Compound; Symmetry; Functional; Volume [Å³/atom]; lab value
TiTa2Si6; C222, #21; PET-MAD-S 1.6 (machine-learned potential); 14; -
Na5LiC6; Imm2, #44; r2SCAN+D3(BJ)-ATM; 16; -
Mg2SnSiN4; Pc, #7; PBEsol; 12; -
Sn2Sc2Te5; Cm, #8; PBE; 32; -
Na6CdBr8; Fm-3m, #225; SevenNet-l3i5+D3(BJ) (machine-learned potential); 27; -
BN; F-43m, #216; PBE; 6; volume 5.91 Å³/atom (diffraction)
TaPtAl2; Pmc21; PET-OMat-S (machine-learned potential); 16; -
WMoN; I41md, #109; PBEsol; 12; -
Sb4Se3Te3; Cm, #8; r2SCAN+D3(BJ); 30; -
Rb2TeBrCl5; I4mm, #107; MACE-MPA-0 (machine-learned potential); 34; -
GeSiO4; P21; MACE-MPA-0 (machine-learned potential); 16; -
SrPbHfTiO6; Pmmm, #47; PBEsol; 13; -
WMoSi4; C2/m, #12; PET-MAD-S 1.6 (machine-learned potential); 13; -
zinc-blende ZnS; F-43m; PET-MAD-S 1.6 (machine-learned potential); 20; volume 19.09 Å³/atom (diffraction)
InGaSbP; R3m; PBE; 28; -
AlGaN2; Pmc21, #26; PBEsol; 11; -
CaPbHfTiO6; Pm; PBEsol; 13; -
trirutile MgTa2O6; -; PBEsol; 11; volume 11.38 Å³/atom (diffraction)
VWMoSi6; Fmm2; PET-MAD-S 1.6 (machine-learned potential); 13; -
Tl3AsSe2S; Cm, #8; LAK; 32; -
SnPb2S3; I4/mmm, #139; PBE; 26; -
In6C3TeS2; Cm; PBE; 23; -
CoMnP; Pnma; MACE-MPA-0 (machine-learned potential); 11; volume 11.64 Å³/atom (diffraction)
MgCdSSe; P3m1, #156; PBE+D3(BJ); 25; -
InGaSe2; C2/m, #12; PET-OMat-S+D3(BJ) (machine-learned potential); 25; -
L1₁-ordered PtCu; -; PET-OMat-S (machine-learned potential); 14; -
gamma-SnF2; -; PET-OMAD-S (machine-learned potential); 18; SnF2 (P212121): volume 18.11 Å³/atom (diffraction)
MgZnSc3AlO8; R3m; rigid-ion Morse (force field); 11; -
Cs2MgAsI; Cc, #9; PET-OMAD-S (machine-learned potential); 42; -
PtNiGeSi; Pmn21, #31; PBEsol; 14; -
TiAl; C2/m, #12; PBEsol; 16; -
LaY2AlO6; Cmc21, #36; SevenNet-0 (machine-learned potential); 14; -